DFT results

Compound, Space group, Case, Theory, Remark, Result, experimental value
O3 Pb1 Ti1, Amm2, -, GW (G₀W₀@LDA), -, theoretical band-gap energy 3.36 eV, -
S6 Sn2 Zr1, -, 2D sheet, GGA-PBEsol, -, ΔE_f -0.77 eV atom⁻¹, -
ordered Cd0.5Zn0.5S, R3m, -, PET-MAD-S 1.6 (machine-learned potential), -, volume per atom 22.4 Å³ per atom, -
Al2 In1 N6 Sc3, C2/m, -, GGA-PBE, doubtful: it includes the strain energy of another functional's geometry, ΔE_f -1.16 eV atom⁻¹, -
hexagonal close-packed Rh, -, pressure: 4.5 GPa, SCAN, -, volume per atom 13.6 Å³ per atom, Rh (Fm-3m) at ambient pressure: volume 13.75 Å³/atom (diffraction)
ordered In0.75Ga1.25NAs, P3m1, -, PET-MAD-S 1.6 (machine-learned potential), -, volume per atom 18.3 Å³ per atom, -
Fe1 Mn1 O6 Y2, P-6m2, -, PET-OMat-S (machine-learned potential), not the ground state, single-crystal elastic constant C44 90.44 GPa, -
Mg7 Nb1, Fm-3m, -, MACE-MPA-0 (machine-learned potential), -, bulk modulus B_0 49 GPa, -